ordered Cd<sub>0.5</sub>Zn<sub>0.5</sub>S<sub>0.625</sub>Se<sub>0.375</sub> (No. 160) / HSE06 / computed lowest direct bandgap: 1.706 eV
SnBrI<sub>3</sub> (No. 4), at 3 GPa / CAM-B3LYP / computed lowest direct bandgap: 4.631 eV
SiC (silicon carbide) (No. 187), +1% uniaxial strain along [11-20] / ωB97X / computed lowest direct bandgap: 7.290 eV; vs measured: unstrained SiC (3C, F-43m): smallest direct gap = 5.8 eV (X5v-X1c critical point transition, assigned with band calculation, reflectivity)
ordered AlP<sub>0.25</sub>As<sub>0.25</sub>Sb<sub>0.5</sub> (No. 160), +2.4% shear strain between [1-100] and [11-20] / HSE06 / computed lowest direct bandgap: 1.106 eV / strain energy E<sub>s</sub>: 1.898 meV per atom / shear stress: 0.999 GPa
La<sub>3</sub>TaO<sub>7</sub> (No. 20) / HSE06 / computed lowest direct bandgap: 5.427 eV; vs measured: La3TaO7 (orthorhombic weberite, Cmcm): band gap = 4.6 eV
β-cristobalite silica (No. 122), +3% shear strain between [110] and [001] / TPSS / computed lowest direct bandgap: 6.006 eV; vs measured: unstrained SiO2 (P42/mnm): optical gap = 8.75 eV (single crystal, 290 K, optical absorption threshold)
Ga<sub>4</sub>Al<sub>3</sub>NAs<sub>6</sub> (No. 160) / r2SCAN+D3(BJ) (remark: doubtful: the gap is so narrow that the bands may be crossed or inverted) / computed lowest direct bandgap: 0.108 eV
In<sub>2</sub>Ga<sub>3</sub>AlSb<sub>6</sub> (No. 25) / HSE06 / computed lowest direct bandgap: 0.601 eV
InGaAl3As5 (R3m), on the lattice of InGaAl3P5 / PBEsol / computed lowest direct bandgap: 0.864 eV
RaMgPH (No. 156), +0.5% biaxial strain in the (0001) plane / AK13 / computed lowest direct bandgap: 3.360 eV
Li<sub>2</sub>SrS<sub>2</sub> (No. 164), on the lattice of Li2SrSe2 / r2SCAN / computed lowest direct bandgap: 3.942 eV
ordered In<sub>0.4</sub>Al<sub>0.6</sub>As<sub>0.4</sub>Sb<sub>0.6</sub> (No. 160) / HSE06 / computed lowest direct bandgap: 0.259 eV
B<sub>2</sub>NP (No. 160), +4.5% biaxial strain in the (10-10) plane, other dimensions held / GFN1-xTB (tight binding) / computed lowest direct bandgap: 0.311 eV
TiHf<sub>2</sub>O<sub>6</sub> (No. 162) / LDA / computed lowest direct bandgap: 2.262 eV
Cs2F6NaRh (#225) / HSE06 / computed lowest direct bandgap: 4.198 eV
CaBeSe<sub>2</sub> (No. 122) / r2SCANh / computed lowest direct bandgap: 3.523 eV
CsInZrF6 (C2) / HSE06 / computed lowest direct bandgap: 5.038 eV
As<sub>4</sub>Se<sub>5</sub> (No. 11) / rVV10 / computed lowest direct bandgap: 1.013 eV
MgSnP<sub>2</sub>O<sub>8</sub> (No. 12), -1.5% biaxial strain in the (100) plane, other dimensions held / PBEsol / computed lowest direct bandgap: 3.098 eV
Rb3BAs2 (C2/c), +1.8% shear strain between [001] and [010] / HSE06 / computed lowest direct bandgap: 2.382 eV
Ba<sub>4</sub>RhAsBrCl (No. 10), -1% uniaxial strain along [010] / PBEsol / computed lowest direct bandgap: 0.920 eV
Nb<sub>2</sub>W<sub>2</sub>O<sub>11</sub> (No. 166) / r2SCAN+D3(BJ) / computed lowest direct bandgap: 2.797 eV
ordered In<sub>0.25</sub>Ga<sub>0.75</sub>P<sub>0.5</sub>As<sub>0.5</sub> (No. 156), at 2 GPa / HSE06 / computed lowest direct bandgap: 1.441 eV
orthorhombic lanthanum yttrium oxide, +2.4% biaxial strain in the (001) plane / evGW0@PBEsol / computed lowest direct bandgap: 7.889 eV
Pb<sub>7</sub>SnSe<sub>8</sub> (No. 123) / r2SCAN (remark: doubtful: the gap is so narrow that the bands may be crossed or inverted) / computed lowest direct bandgap: 0.138 eV
ordered ZnS<sub>0.25</sub>Se<sub>0.75</sub> (No. 156), at 6 GPa / HSE06 / computed lowest direct bandgap: 2.775 eV
ordered Ga<sub>0.2</sub>Al<sub>0.8</sub>N (No. 87), +1.5% uniaxial strain along [001] / AK13 / computed lowest direct bandgap: 4.686 eV
Sr<sub>3</sub>TaVO<sub>8</sub> (No. 160), on the lattice of Sr3VAsO8 / HISS / computed lowest direct bandgap: 6.475 eV
Zr<sub>2</sub>PbGeS<sub>6</sub>Se<sub>2</sub> (No. 8), -0.5% biaxial strain in the (100) plane / r2SCAN+D3(BJ) / computed lowest direct bandgap: 0.872 eV
YAgSeS (P3m1), +0.5% biaxial strain in the (0001) plane / HSE06 / computed lowest direct bandgap: 2.657 eV
AgCuRb2Te2 (#187) / PBE0 / computed lowest direct bandgap: 1.960 eV
Ac<sub>4</sub>N<sub>2</sub>S<sub>3</sub> (No. 12) / r2SCANh / computed lowest direct bandgap: 2.225 eV